Calculated properties

crystal & space group & observed & method & average volume per atom [Å3/atom] \\
\hline
RuP4 & C2/c & RuP4 (P-1): volume = 15.44 Å³/atom (diffraction) & PBE & 16.1 \\
Pb2MgAs2 & R-3m & - & r2SCAN+rVV10 & 26.2 \\
PdMg & P4/mmm & PdMg (Pm-3m): volume = 15.78 Å³/atom (diffraction) & PBE & 16.2 \\
Hf3B4O12 & R32 & - & PBE & 12.5 \\